Calculated properties

Calculations on MgTi2VO6 [R3, No. 146] with r²SCAN+U yield a B/G ratio of 2.15, a longitudinal speed of sound of 8.38 km/s, a S-wave velocity VS of 4.49 km/s, an average sound speed v_avg of 5.02 km/s, a T_Debye of 686 K and an amorphous limit of the lattice thermal conductivity of 2.0 W/(m·K). With r2SCAN meta-GGA, we obtain for Pr2Mn3Sb4S12 [P-1, No. 2] a B/G ratio of 1.65, a longitudinal speed of sound of 4.02 km/s, a S-wave velocity VS of 2.33 km/s, an average sound speed v_avg of 2.59 km/s, a T_Debye of 272 K and an amorphous limit of the lattice thermal conductivity of 0.60 W/(m·K). Calculations on Hf3NiCu2Al3 [P-62m, No. 189] with r2SCAN meta-GGA (remark: metallic, and in good metals electrons carry most of the heat) yield a B/G ratio of 1.75, a longitudinal speed of sound of 5.27 km/s, a S-wave velocity VS of 3.01 km/s, an average sound speed v_avg of 3.34 km/s, a T_Debye of 396 K and an amorphous limit of the lattice thermal conductivity of 1.0 W/(m·K). Calculations on Ta6RuGa [Pm-3, No. 200] with r2SCAN meta-GGA (remark: metallic, and in good metals electrons carry most of the heat) yield a B/G ratio of 2.14, a longitudinal speed of sound of 4.81 km/s, a S-wave velocity VS of 2.58 km/s, an average sound speed v_avg of 2.88 km/s, a T_Debye of 334 K and an amorphous limit of the lattice thermal conductivity of 0.84 W/(m·K). Calculations on MgNb2V2O8 [C2, No. 5] with r²SCAN+U yield a B/G ratio of 2.25, a longitudinal speed of sound of 5.89 km/s, a S-wave velocity VS of 3.11 km/s, an average sound speed v_avg of 3.48 km/s, a T_Debye of 442 K and an amorphous limit of the lattice thermal conductivity of 1.2 W/(m·K). With r2SCAN meta-GGA, we obtain for AgCuScF6 [C2/c] a B/G ratio of 3.10, a longitudinal speed of sound of 3.80 km/s, a S-wave velocity VS of 1.81 km/s, an average sound speed v_avg of 2.03 km/s, a T_Debye of 249 K and an amorphous limit of the lattice thermal conductivity of 0.70 W/(m·K). Calculations on spinel MnFe2O4 [Fd-3m] with r²SCAN+U yield a B/G ratio of 2.66, a longitudinal speed of sound of 7.24 km/s, a S-wave velocity VS of 3.62 km/s, an average sound speed v_avg of 4.06 km/s, a T_Debye of 543 K and an amorphous limit of the lattice thermal conductivity of 1.6 W/(m·K). With r²SCAN+U, we obtain for Ti5O8 [P1, No. 1] a B/G ratio of 2.46, a longitudinal speed of sound of 8.10 km/s, a S-wave velocity VS of 4.16 km/s, an average sound speed v_avg of 4.65 km/s, a T_Debye of 625 K and an amorphous limit of the lattice thermal conductivity of 1.9 W/(m·K). Calculations on Cu5Ge2Se7 [C2, No. 5] with r2SCAN meta-GGA (remark: metallic, and in good metals electrons carry most of the heat) yield a B/G ratio of 2.50, a longitudinal speed of sound of 4.36 km/s, a S-wave velocity VS of 2.23 km/s, an average sound speed v_avg of 2.50 km/s, a T_Debye of 268 K and an amorphous limit of the lattice thermal conductivity of 0.64 W/(m·K). Calculations on CuMgP2O7 [P-1, No. 2] with r2SCAN meta-GGA yield a B/G ratio of 1.43, a longitudinal speed of sound of 6.03 km/s, a S-wave velocity VS of 3.62 km/s, an average sound speed v_avg of 4.01 km/s, a T_Debye of 532 K and an amorphous limit of the lattice thermal conductivity of 1.5 W/(m·K). Calculations on Zr6PdPt [I4/mmm, No. 139] with r2SCAN meta-GGA (remark: metallic, and in good metals electrons carry most of the heat) yield a B/G ratio of 2.42, a longitudinal speed of sound of 4.67 km/s, a S-wave velocity VS of 2.41 km/s, an average sound speed v_avg of 2.70 km/s, a T_Debye of 293 K and an amorphous limit of the lattice thermal conductivity of 0.70 W/(m·K). With r²SCAN+rVV10, we obtain for CaY2Se4 [P2/m, No. 10] a B/G ratio of 1.47, a longitudinal speed of sound of 4.44 km/s, a S-wave velocity VS of 2.65 km/s, an average sound speed v_avg of 2.94 km/s, a T_Debye of 288 K and an amorphous limit of the lattice thermal conductivity of 0.59 W/(m·K). Calculations on AgBiSe2 [P-3m1] with r²SCAN+rVV10 yield a B/G ratio of 3.52, a longitudinal speed of sound of 3.36 km/s, a S-wave velocity VS of 1.52 km/s, an average sound speed v_avg of 1.72 km/s, a T_Debye of 176 K and an amorphous limit of the lattice thermal conductivity of 0.42 W/(m·K). In experiments on AgBiSe2 (alloy, Fm-3m), the longitudinal speed of sound is 2.889 km/s (ultrasonic measurement), the transverse speed of sound is 1.459 km/s (ultrasonic measurement) and the mean speed of sound is 1.636 km/s (Debye average of measured ultrasonic speeds). With r2SCAN meta-GGA, we obtain for Ti3Co2Ga3 [P-62m, No. 189] (remark: metallic, and in good metals electrons carry most of the heat) a B/G ratio of 1.71, a longitudinal speed of sound of 6.11 km/s, a S-wave velocity VS of 3.50 km/s, an average sound speed v_avg of 3.89 km/s, a T_Debye of 478 K and an amorphous limit of the lattice thermal conductivity of 1.2 W/(m·K). With r2SCAN meta-GGA, we obtain for NaNdP4O12 [P2_1/c, No. 14] a B/G ratio of 1.44, a longitudinal speed of sound of 5.35 km/s, a S-wave velocity VS of 3.21 km/s, an average sound speed v_avg of 3.55 km/s, a T_Debye of 448 K and an amorphous limit of the lattice thermal conductivity of 1.2 W/(m·K). Calculations on CaFeAl4 [Pmma] with r2SCAN meta-GGA (remark: metallic, and in good metals electrons carry most of the heat) yield a B/G ratio of 1.28, a longitudinal speed of sound of 6.86 km/s, a S-wave velocity VS of 4.24 km/s, an average sound speed v_avg of 4.68 km/s, a T_Debye of 534 K and an amorphous limit of the lattice thermal conductivity of 1.3 W/(m·K). Calculations on Mg3PdAl3Si2 [P-62m, No. 189] with r2SCAN meta-GGA (remark: metallic, and in good metals electrons carry most of the heat) yield a B/G ratio of 1.82, a longitudinal speed of sound of 6.74 km/s, a S-wave velocity VS of 3.79 km/s, an average sound speed v_avg of 4.22 km/s, a T_Debye of 487 K and an amorphous limit of the lattice thermal conductivity of 1.2 W/(m·K). With r2SCAN meta-GGA, we obtain for YPS [Pnma, No. 62] a B/G ratio of 1.53, a longitudinal speed of sound of 6.17 km/s, a S-wave velocity VS of 3.64 km/s, an average sound speed v_avg of 4.04 km/s, a T_Debye of 443 K and an amorphous limit of the lattice thermal conductivity of 1.0 W/(m·K). Calculations on TiSnO4 [Cm] with r2SCAN meta-GGA yield a B/G ratio of 2.00, a longitudinal speed of sound of 7.65 km/s, a S-wave velocity VS of 4.19 km/s, an average sound speed v_avg of 4.68 km/s, a T_Debye of 620 K and an amorphous limit of the lattice thermal conductivity of 1.8 W/(m·K). With r2SCAN meta-GGA, we obtain for GdRh5 [P6/mmm, No. 191] (remark: metallic, and in good metals electrons carry most of the heat) a B/G ratio of 2.41, a longitudinal speed of sound of 5.24 km/s, a S-wave velocity VS of 2.71 km/s, an average sound speed v_avg of 3.03 km/s, a T_Debye of 353 K and an amorphous limit of the lattice thermal conductivity of 0.91 W/(m·K). Calculations on thiospinel CuTi2S4 [Fd-3m, No. 227] with r2SCAN meta-GGA (remark: metallic, and in good metals electrons carry most of the heat) yield a B/G ratio of 2.44, a longitudinal speed of sound of 6.34 km/s, a S-wave velocity VS of 3.26 km/s, an average sound speed v_avg of 3.65 km/s, a T_Debye of 417 K and an amorphous limit of the lattice thermal conductivity of 1.1 W/(m·K). With r2SCAN meta-GGA, we obtain for KSbB2O6 [Cc, No. 9] a B/G ratio of 1.83, a longitudinal speed of sound of 5.36 km/s, a S-wave velocity VS of 3.01 km/s, an average sound speed v_avg of 3.35 km/s, a T_Debye of 432 K and an amorphous limit of the lattice thermal conductivity of 1.2 W/(m·K). With r²SCAN+rVV10, we obtain for ZnAl2Te2Se2 [C2, No. 5] a B/G ratio of 1.70, a longitudinal speed of sound of 4.00 km/s, a S-wave velocity VS of 2.30 km/s, an average sound speed v_avg of 2.55 km/s, a T_Debye of 253 K and an amorphous limit of the lattice thermal conductivity of 0.53 W/(m·K). Calculations on Sr5Zr3F22 [P2_12_12, No. 18] with r2SCAN meta-GGA yield a B/G ratio of 2.24, a longitudinal speed of sound of 5.20 km/s, a S-wave velocity VS of 2.75 km/s, an average sound speed v_avg of 3.07 km/s, a T_Debye of 384 K and an amorphous limit of the lattice thermal conductivity of 1.0 W/(m·K). With r2SCAN meta-GGA, we obtain for Sc6BiAs2P3 [C2/m, No. 12] (remark: metallic, and in good metals electrons carry most of the heat) a B/G ratio of 1.59, a longitudinal speed of sound of 5.87 km/s, a S-wave velocity VS of 3.43 km/s, an average sound speed v_avg of 3.81 km/s, a T_Debye of 413 K and an amorphous limit of the lattice thermal conductivity of 0.94 W/(m·K). Calculations on Ni9Ga2Ge [P4/mmm] with r2SCAN meta-GGA (remark: metallic, and in good metals electrons carry most of the heat) yield a B/G ratio of 2.07, a longitudinal speed of sound of 6.06 km/s, a S-wave velocity VS of 3.29 km/s, an average sound speed v_avg of 3.67 km/s, a T_Debye of 490 K and an amorphous limit of the lattice thermal conductivity of 1.4 W/(m·K). With r2SCAN meta-GGA, we obtain for parkerite-type Ni3Bi2Se2 (remark: metallic, and in good metals electrons carry most of the heat) a B/G ratio of 3.89, a longitudinal speed of sound of 3.08 km/s, a S-wave velocity VS of 1.35 km/s, an average sound speed v_avg of 1.52 km/s, a T_Debye of 168 K and an amorphous limit of the lattice thermal conductivity of 0.44 W/(m·K). Calculations on Ba2Ni2ClF7 [P21/m] with r²SCAN+U yield a B/G ratio of 2.12, a longitudinal speed of sound of 4.69 km/s, a S-wave velocity VS of 2.52 km/s, an average sound speed v_avg of 2.82 km/s, a T_Debye of 336 K and an amorphous limit of the lattice thermal conductivity of 0.87 W/(m·K). Calculations on P2TeO6F2 [P-3] with r²SCAN+rVV10 yield a B/G ratio of 1.45, a longitudinal speed of sound of 3.70 km/s, a S-wave velocity VS of 2.22 km/s, an average sound speed v_avg of 2.46 km/s, a T_Debye of 303 K and an amorphous limit of the lattice thermal conductivity of 0.78 W/(m·K). Calculations on Mn2Rh2O7 [Fd-3m, No. 227] with r²SCAN+U (remark: metallic, and in good metals electrons carry most of the heat) yield a B/G ratio of 2.19, a longitudinal speed of sound of 6.62 km/s, a S-wave velocity VS of 3.52 km/s, an average sound speed v_avg of 3.94 km/s, a T_Debye of 534 K and an amorphous limit of the lattice thermal conductivity of 1.6 W/(m·K). Calculations on NiU3O10 [P-1, No. 2] with r²SCAN+U yield a B/G ratio of 2.15, a longitudinal speed of sound of 4.79 km/s, a S-wave velocity VS of 2.57 km/s, an average sound speed v_avg of 2.87 km/s, a T_Debye of 351 K and an amorphous limit of the lattice thermal conductivity of 0.93 W/(m·K). Calculations on WNiRu2 [P4/mmm, No. 123] with r2SCAN meta-GGA (remark: metallic, and in good metals electrons carry most of the heat) yield a B/G ratio of 1.91, a longitudinal speed of sound of 6.18 km/s, a S-wave velocity VS of 3.43 km/s, an average sound speed v_avg of 3.82 km/s, a T_Debye of 480 K and an amorphous limit of the lattice thermal conductivity of 1.3 W/(m·K).